Computed values

Q: What does LDA give for cubic LaScGa2(1 1 0) in Fm-3m (7.5 Å thick layer)?
A: The E_vac − EF is 3.8 eV.

Q: What does HSE06 give for rhombohedral Co3Zn2Ge2 in R-3m?
A: The density of states within about 0.4 eV of the Fermi energy is 0.390 states/eV per atom.

Task: estimate the r2SCAN+D4 result for the point defect Ga_Si in monoclinic Ba2SiS4 (barium thiosilicate) in P2_1/m (1/4 substitution) (remark: doubtful).
Answer: total magnetic moment per cell 1 μB

Q: What does HSE06 give for monoclinic BaSr4SnS6 in C2/m?
A: The mean Ba–neighbor distance (6 nearest neighbors) is 3.111 angstrom and the mean Sr–neighbor distance (6 nearest neighbors) is 3.029 angstrom.

Task: estimate the HSE06 result for monoclinic CaGaI3 in C2/m.
Answer: computed bandgap energy 3.7 eV

Q: What does r2SCAN give for a neutral Nb vacancy (site 2 of 2) in Nb2WVS8 in Pmm2 (24-atom cell) (remark: doubtful: the cells may be in different spin or electronic states, so their differences needn't come from the stated change)?
A: The density of states within about 0.4 eV of the Fermi energy is 0.313 states/eV per atom and the total magnetic moment per cell is 2.084 μB.

Q: What does LDA give for the point defect Ge_Sn^{×} (site 4 of 5) in trigonal Sn5Ge2Si5 in P3m1 (36-atom supercell)?
A: The density of states within about 0.4 eV of the Fermi energy is 0.115 states/eV per atom.

Q: What does rVV10 give for orthorhombic TiMo3S6Se2 in Pmm2?
A: The density of states within about 0.4 eV of the Fermi energy is 0.399 states/eV per atom.

Task: estimate the PBEsol result for the (1 1 0) surface of tetragonal LiGaO2 (lithium gallium oxide) in I-42d (9.5 Å thick layer).
Answer: E_vac − E_CBM 3.6 eV

Task: estimate the MGGAC result for hexagonal BaAgP(11-20) in P6_3/mmc (11.1 Å thick layer).
Answer: ionization potential (IP) 3.5 eV

Task: estimate the HSE12s result for the (110) surface of Mg3PtAu2 in P4/mmm (6.7 Å film).
Answer: density of states within about 0.2 eV of the Fermi energy 0.297 states/eV per atom

Task: estimate the HSE06 result for the (0 1 0) surface of monoclinic RbSiH3 (rubidium silanide) in P2_1/m (13.4 Å thick layer).
Answer: computed bandgap energy 3.1 eV

Q: What does r2SCAN give for MgIn2Bi in P4/mmm (remark: doubtful)?
A: The density of states within about 0.4 eV of the Fermi energy is 0.411 states/eV per atom.

In the lab, undoped BiPO4 (P21/c) shows a band gap of 3.92 eV (powder, diffuse reflectance).
Task: estimate the r2SCAN result for Sb substituting for P in monazite-type BiPO4 in P21/c (1 in 4).
Answer: computed max. energy gap near EF 3.514 eV and computed energy gap between occupied and unoccupied states 3.514 eV

Task: estimate the r2SCAN result for rhombohedral Co2PdNi2 in R-3m.
Answer: ΔHf 0.1 eV per atom

Q: What does MACE-MPA-0 (machine-learned potential) give for monoclinic La8Pd2Se2S3O in C2/m?
A: The volume is 26 Å^3/atom.